Task: estimate the LAK result for cubic NdO₆PbTaZn (F4̄3m) (pressure: 20 GPa).
Answer: V/N 11.9 Å³ per atom

Q: What does PET-OMAD-S (machine-learned potential) give for monoclinic Mo₂NbV (P2/m)?
A: The V/N is 15.2 Å³ per atom.

Task: estimate the PBEsol result for trigonal ordered In₁.₅Al₁.₅N₂As (P3m1) (-0.75% isotropic strain within the (0001) plane).
Answer: V/N 16.6 Å³ per atom

Q: What does CHGNet 0.3.0 (machine-learned potential) give for orthorhombic ordered W₀.₅Mo₀.₅Ge₀.₅Si₁.₅ (Amm2) (under uniaxial strain of -2.25% in the [010] direction)?
A: The V/N is 14.0 Å³ per atom.

Task: estimate the PBEsol result for monoclinic Ga₆N₈SiZn (Pm).
Answer: V/N 11.1 Å³ per atom

Task: estimate the LDA result for hexagonal ScTi₆V (P6̄m2).
Answer: V/N 16.2 Å³ per atom

Measurements on unstrained InN (P63mc) find a volume of 15.39 Å³/atom (diffraction).
Q: What does PBE+D3 give for wurtzite indium mononitride (+1.5% isotropic strain within the (0001) plane)?
A: The V/N is 16.3 Å³ per atom.

As measured, unstrained ZnO (P63mc) has a volume of 11.90 Å³/atom (293 K, diffraction).
Task: estimate the BLYP result for wurtzite ZnO (P63mc) (+1.5% biaxial strain in the (0001) plane).
Answer: V/N 13.0 Å³ per atom

In experiments on ZrCl4 (P2/c), the volume is 27.82 Å³/atom (diffraction).
Task: estimate the PET-MAD-S 1.6+D3(BJ) (machine-learned potential) result for ZrCl4 (P2/c).
Answer: V/N 27.4 Å³ per atom

Q: What does PBE give for tetragonal NbO₆RuSr₂ (P4/mmm) (+1% isotropic strain within the (001) plane)?
A: The V/N is 13.2 Å³ per atom.

Task: estimate the rigid-ion Morse (force field) result for Ba2SnTiO6 (Amm2) (remark: doubtful).
Answer: V/N 13.4 Å³ per atom

Q: What does PBEsol give for tetragonal ordered Zr₀.₅Ti₀.₅N (P4/mmm) (+1.5% isotropic strain within the (100) plane)?
A: The V/N is 10.9 Å³ per atom.

Task: estimate the r2SCAN result for trigonal calcium nitride fluoride (P3̄m1).
Answer: V/N 15.7 Å³ per atom

Task: estimate the MACE-MPA-0 (machine-learned potential) result for Pb2SnTi3O9 (P4/mmm) (at 8 GPa).
Answer: V/N 12.0 Å³ per atom

In the lab, unstrained AlCu (C2/m) shows a volume of 14.03 Å³/atom (diffraction).
Task: estimate the PW91 result for rhombohedral AlCu (R3̄m) (under uniaxial strain of -1.2% in the [0001] direction).
Answer: V/N 13.6 Å³ per atom

Task: estimate the PBEsol result for tetragonal AsGe₂N₄Tl (I4̄) (pressure: 8 GPa).
Answer: V/N 12.6 Å³ per atom

Task: estimate the PBEsol result for monoclinic Cd₃SSe₂ (Cm).
Answer: V/N 27.1 Å³ per atom

Q: What does PBE give for ZrSnSe4 (P-4m2)?
A: The V/N is 25.7 Å³ per atom.

Task: estimate the SevenNet-l3i5 (machine-learned potential) result for Sr3GeS (P3m1).
Answer: V/N 34.4 Å³ per atom

Task: estimate the PET-OMat-S (machine-learned potential) result for trigonal Ag₃CoCu₂Sn₆ (P3̄m1).
Answer: V/N 21.2 Å³ per atom

Q: What does PBE give for monoclinic ordered Hg₀.₅Mg₀.₅S (Cm)?
A: The V/N is 24.9 Å³ per atom.

Task: estimate the PBEsol result for trigonal AlGa₅N₆ (P3m1) (-1% isotropic strain within the (0001) plane).
Answer: V/N 11.1 Å³ per atom

Measurements on CdS (F-43m) find a volume of 24.81 Å³/atom (diffraction).
Task: estimate the PBE+D4 result for hexagonal cadmium(II) sulfide (P6̄m2).
Answer: V/N 20.7 Å³ per atom

Task: estimate the PBE result for monoclinic Al₂InO₆Sc (P2₁/c) (-0.5% isotropic strain within the (001) plane).
Answer: V/N 11.2 Å³ per atom